Calculated properties

Calculations on Ge<sub>2</sub>STe in Cm, monoclinic with LAK yield a calculated energy band gap of 0.6 eV.

Calculations on Mn<sub>2</sub>AsCl in P4mm, tetragonal with TPSS yield a maximum local spin moment of 3.654 Bohr magnetons.

With GGA-PBEsol, we obtain for MoVN<sub>2</sub> (molybdenum vanadium nitride) in Pmm2, orthorhombic a density of states N(E) averaged over approximately E<sub>F</sub> ± 0.2 eV of 0.489 states/eV per atom and a Fermi velocity averaged over the Fermi surface of 3.792 10⁵ m/s.

Calculations on Bi<sub>5</sub>SbAs<sub>6</sub> in Cm, monoclinic with rev-vdW-DF2 yield a calculated energy band gap of 0.0 eV.

With r2SCAN+rVV10, we obtain for Sn<sub>2</sub>Si<sub>3</sub>C<sub>5</sub> in R3m, rhombohedral (remark: doubtful: it includes the strain energy of another functional's geometry) a formation enthalpy of 0.7 eV/atom.

With r²SCAN, we obtain for Nb<sub>3</sub>WC<sub>2</sub> (niobium tungsten carbide) in Cm, monoclinic (uniaxial strain ε = -1% along [001]) a density of states N(E) averaged over approximately E<sub>F</sub> ± 0.2 eV of 0.401 states/eV per atom, a total energy per atom referenced to zero strain of 1.680 meV per atom and a uniaxial stress (+ tensile, − compressive) of -3.882 GPa.

With GGA-PBEsol, we obtain for Ba2PdO3 in Immm a calculated energy band gap of 0.0 eV.

Calculations on CdSiO<sub>3</sub> in R-3c, rhombohedral with MACE-MPA-0 (machine-learned potential) yield a formation enthalpy of -2.0 eV/atom. When CdSiO3 (phase not stated) is measured, the formation enthalpy is -1189 kJ/mol (298 K).

With PBE+D3(BJ), we obtain for WSeS in P-6m2 (+1.2% biaxial strain in the (0001) plane) an electron band mass of 0.61 mₑ.

With DFT-LDA, we obtain for K<sub>2</sub>AgLuCl<sub>6</sub> (potassium silver lutetium chloride) in Fm-3m, cubic a formation enthalpy of -1.9 eV/atom.

With SevenNet-0 (machine-learned potential), we obtain for BaCaTi<sub>2</sub>O<sub>6</sub> (barium calcium titanium oxide) in Pmm2, orthorhombic a formation enthalpy of -3.1 eV/atom.

Calculations on Li<sub>2</sub>GeS<sub>3</sub> in Cc, monoclinic (sheared by +1.12% between the [001] and [010] axes) with GGA-PBE (remark: doubtful) yield a hole eff. mass (directional harmonic avg.) of 0.832 mₑ.

Calculations on Ta2NbC3 in C2/c with GGA-PBEsol (remark: doubtful: it includes the strain energy of another functional's geometry) yield a formation enthalpy of -0.6 eV/atom.

Calculations on VPdGe (vanadium palladium germanide) in P4/nmm, tetragonal with PET-MAD-S 1.6 (machine-learned potential) yield a formation enthalpy of -0.3 eV/atom.

With GGA-PBE, we obtain for Zn<sub>2</sub>GaSc<sub>3</sub>O<sub>8</sub> (zinc gallium scandium oxide) in Cm, monoclinic (using the Zn<sub>2</sub>GaAl<sub>3</sub>O<sub>8</sub> cell parameters) (remark: doubtful) a hole eff. mass (directional harmonic avg.) of 1.245 mₑ.

Calculations on Pb<sub>2</sub>TiRuO<sub>6</sub> (lead titanium ruthenium oxide) in P4/mmm, tetragonal with rVV10 yield a net magnetic moment μ of 0.1 Bohr magnetons per atom.

Calculations on Ga<sub>2</sub>AlAs<sub>3</sub> (gallium aluminum arsenide) in Cm, monoclinic with GGA-PBEsol yield a formation enthalpy of -0.3 eV/atom.

Calculations on Ge<sub>2</sub>S<sub>3</sub>Se in P3m1, trigonal with PBE+D3(BJ) yield a volume of 20 Å³/atom.

With r²SCAN, we obtain for Lu<sub>3</sub>ZrSe<sub>4</sub> (lutetium zirconium selenide) in Pm-3m, cubic a calculated density of 8.922 g/cm^3, an average nearest-neighbour interatomic distance of 2.788 Å, a unit cell dimension a of 5.577 Å and a ⟨d<sub>NN</sub>⟩ (Se site, 6-fold coordination) of 2.788 Å.

With HSE06@PBE, we obtain for WMo<sub>3</sub>S<sub>8</sub> (tungsten molybdenum sulfide) in Pmm2, orthorhombic ((001)-plane biaxial strain: +2.4%) a calculated energy band gap of 1.4 eV.

Calculations on MgSn<sub>5</sub>O<sub>6</sub> (magnesium tin oxide) in P4mm, tetragonal with revPBE+D3 yield an electron band mass of 0.34 mₑ.

With TPSS, we obtain for the Pd-Au-Sn compound PdAuSn<sub>8</sub> in C222, orthorhombic (remark: doubtful: it includes the strain energy of another functional's geometry) a formation enthalpy of -0.2 eV/atom.

Calculations on Pb<sub>4</sub>SSe<sub>2</sub>Te in Pmm2, orthorhombic ((001)-plane biaxial strain: -1.5%) with rev-vdW-DF2 yield a calculated energy band gap of 0.3 eV.

With PBE+D2, we obtain for GeSc<sub>4</sub>Te<sub>7</sub> in P-3m1, trigonal (remark: doubtful: it includes the strain energy of another functional's geometry) a formation enthalpy of -1.0 eV/atom.

Calculations on the Au-Ag-In compound Au<sub>2</sub>AgIn in Amm2, orthorhombic with r²SCAN yield a density of states N(E) averaged over approximately E<sub>F</sub> ± 0.2 eV of 0.299 states/eV per atom.

Calculations on Sr<sub>2</sub>ZrTiO<sub>6</sub> (strontium zirconium titanium oxide) in I4/m, tetragonal with rigid-ion Morse (force field) (remark: doubtful) yield an energy relative to the Amm2 phase of -23.54 meV per atom.

With GGA-PBE, we obtain for TiSe2O6 in P21/c a unit cell dimension a of 4.894 Å, a length of lattice vector b of 8.471 Å, a c-axis length of 7.119 Å, a calculated density of 3.683 g/cm^3, an average nearest-neighbour interatomic distance of 1.746 Å and a lattice angle β of the conventional cell of 112.7 °. Measurements on it find a = 4.741, b = 8.255, c = 6.755 Å (crystal structure determination, on the paper's own axes).

Calculations on NbReS2Se2 in P-6m2 with r2SCAN+D3(BJ) yield a volume of 20 Å³/atom.

With GW (G0W0 from PBE), we obtain for AlBN<sub>2</sub> in Cm, monoclinic ((001)-plane biaxial strain: +1%) a calculated E<sub>g</sub>^dir of 3.998 eV.

With PBE+D3(BJ), we obtain for Cs<sub>4</sub>MgAs<sub>2</sub>Cl<sub>12</sub> in R-3m, rhombohedral ((10-10)-plane biaxial strain: +0.5%) (remark: doubtful) an electron band mass of 0.55 mₑ.

Calculations on Nb<sub>4</sub>Cr<sub>4</sub>CN<sub>3</sub> in Amm2, orthorhombic with GGA-PBEsol yield a density of states N(E) averaged over approximately E<sub>F</sub> ± 0.4 eV of 0.419 states/eV per atom.

With GGA-PBEsol, we obtain for PbSrZrSnO<sub>6</sub> in P4/mmm, tetragonal a calculated density of 7.227 g/cm^3, an average nearest-neighbour interatomic distance of 2.209 Å, a unit cell dimension a of 4.109 Å, a c-axis length of 16.35 Å and a ⟨d<sub>NN</sub>⟩ (Zr site, 6-fold coordination) of 2.060 Å.